First-principles data

MAB phase manganese aluminium boride (Cmmm) by r2SCAN+rVV10 => mean atomic volume 9.5 Å³/atom; vs experimental value: volume 9.35 Å³/atom (diffraction)
AlSiP (P3m1), spin polarisation off by r2SCAN => mean atomic volume 20.5 Å³/atom
Nb4AlC3 (P63/mmc) by r2SCAN => mean atomic volume 13.0 Å³/atom
Ba3Y4O9 (R32) by r2SCAN => mean atomic volume 17.1 Å³/atom
HfSi2O6 (C2/c) by r2SCAN => mean atomic volume 12.7 Å³/atom
Er6Pd2Al (Immm) by r2SCAN => mean atomic volume 25.1 Å³/atom
Ca5Ga2As6 (Pbam) by r2SCAN => mean atomic volume 23.9 Å³/atom; vs experimental value: volume 23.90 Å³/atom (diffraction)
zinc-blende GeSi by r2SCAN+rVV10 => mean atomic volume 21.2 Å³/atom
YThN2 (P4/mmm) by r2SCAN => mean atomic volume 16.1 Å³/atom
MnCo3Ge2 (P-3m1) by r2SCAN => mean atomic volume 11.7 Å³/atom
Ca2Au2Pb (P4/mbm) by r2SCAN => mean atomic volume 24.9 Å³/atom; vs experimental value: volume 24.72 Å³/atom (293 K, diffraction)
BiGaO3 (Pcca) by r2SCAN => mean atomic volume 13.9 Å³/atom
Ta4GaSi (I422) by r2SCAN => mean atomic volume 16.4 Å³/atom
GaSiO3 (P-31m) by r2SCAN => mean atomic volume 11.4 Å³/atom
Mn5Si3-type Zr5Si3 by r2SCAN => mean atomic volume 19.3 Å³/atom; vs experimental value: volume 18.71 Å³/atom (diffraction)
HfTaRe2 (Fm-3m) by r2SCAN => mean atomic volume 16.7 Å³/atom